Simulation summary

1. Cd$_{3}$Hg$_{2}$S$_{4}$Te [Imm2]: r2SCAN+D3(BJ) formation energy -0.55 eV/atom
2. CdSnAsSb [I2$_{1}$2$_{1}$2$_{1}$]: r2SCAN+D3(BJ) formation energy -0.10 eV/atom
3. MnCu3Fe2Ge6 [C2/m]: PBEsol formation energy -0.02 eV/atom
4. Co-Ag-Cu compound CoAgCu [C2/m]: vdW-DF2 (remark: doubtful: it includes the strain energy of another functional's geometry) formation energy 0.28 eV/atom
5. Zr-Ag-Zn-Ga compound Zr$_{12}$Ag$_{2}$ZnGa [Fm-3]: BEEF-vdW formation energy -0.10 eV/atom
6. Ta2C [Pnma]: LAK (remark: doubtful: it includes the strain energy of another functional's geometry) formation energy -0.70 eV/atom; vs expt.: Ta2C (P-3m1): formation enthalpy -208.4 kJ/mol (298.15 K)
7. indium aluminum gallium phosphide In$_{3}$AlGa$_{2}$P$_{6}$ [Cm]: PBEsol formation energy -0.32 eV/atom
8. Fe3Sn [Fm-3m]: MACE-MPA-0 (machine-learned potential) formation energy 0.09 eV/atom
9. magnesium cadmium mercury sulfide MgCd$_{2}$Hg$_{2}$S$_{5}$ [I-4m2]: PBEsol formation energy -0.62 eV/atom
10. Yb-Au-In compound YbAuIn$_{2}$ [Cmcm]: PBEsol (remark: doubtful: two programs disagree under PBEsol) formation energy -0.56 eV/atom
11. WIr5Al4 [P4/mmm]: HSE06 (remark: doubtful: it includes the strain energy of another functional's geometry) formation energy -0.98 eV/atom
12. HfTi$_{3}$C$_{2}$N$_{2}$ [P4mm]: SevenNet-l3i5 (machine-learned potential) formation energy -1.31 eV/atom
13. Y3MnAl3Si2 [P-62m]: HSE06 (remark: not the ground state; doubtful: it includes the strain energy of another functional's geometry) formation energy -0.62 eV/atom
14. half-Heusler HfRuSb: r2SCAN+SOC formation energy -0.60 eV/atom
15. Y-Ru-Ni compound Y$_{4}$RuNi$_{3}$ [P4/mmm]: r²SCAN formation energy -0.35 eV/atom
16. LaHBr$_{2}$ [P6$_{3}$/mmc]: LDA (remark: doubtful: it includes the strain energy of another functional's geometry) formation energy -1.89 eV/atom
17. manganese cobalt oxide Mn$_{2}$CoO$_{6}$ [C2/m], 2D sheet, 1 layer: r²SCAN (remark: not the ground state; doubtful: it includes the strain energy of another functional's geometry) formation energy -1.61 eV/atom
18. LaY3Hf3 [Amm2]: r2SCAN+SOC (remark: doubtful: it includes the strain energy of another functional's geometry) formation energy 0.16 eV/atom
19. Zn$_{7}$S$_{5}$Te$_{2}$ [Cm]: SevenNet-0 (machine-learned potential) formation energy -0.67 eV/atom
20. BaTiO3 [C2221]: mBEEF (remark: doubtful: it includes the strain energy of another functional's geometry) formation energy -3.40 eV/atom; vs expt.: BaTiO3 (P4mm): formation enthalpy -1660 kJ/mol (298 K, Barin's thermochemical tables)
21. nickel tin antimonide NiSnSb [Pmn2$_{1}$]: PBEsol formation energy -0.22 eV/atom
22. CoPdNi [P3m1]: r²SCAN formation energy 0.07 eV/atom
23. barium tungsten selenide BaW$_{3}$Se$_{3}$ [P6$_{3}$/m]: optPBE-vdW formation energy -0.62 eV/atom
24. SnAt$_{2}$ [P6$_{3}$mc], 2D sheet, 1 layer: rVV10 formation energy -0.48 eV/atom
25. TiPt5Au3 [Imm2]: r²SCAN formation energy -0.34 eV/atom
26. Ti-V-Cr-Mo compound Ti$_{2}$V$_{10}$Cr$_{3}$Mo [Pmmm]: PET-OMat-S (machine-learned potential) formation energy 0.02 eV/atom
27. yttrium scandium gallium selenide Y$_{3}$Sc$_{2}$GaSe$_{6}$ [Cm]: AM05 formation energy -1.58 eV/atom
28. potassium rhodium selenide KRhSe$_{2}$ [P-3m1]: HSE06 formation energy -0.93 eV/atom
29. SrPd2P4 [I4/mmm]: r²SCAN formation energy -0.71 eV/atom
30. La-Co-Ir-Rh compound La$_{2}$Co$_{3}$Ir$_{3}$Rh$_{4}$ [Imm2]: r²SCAN (remark: doubtful: it includes the strain energy of another functional's geometry) formation energy -0.25 eV/atom
31. ZrVAg [P4/nmm]: r²SCAN formation energy 0.00 eV/atom
32. trigonal BaSi$_{2}$: PET-MAD-S 1.6 (machine-learned potential) formation energy -0.44 eV/atom; vs expt.: BaSi2 (Pnma): formation enthalpy -36.6 kcal/mol, or -0.529 eV/atom (298 K)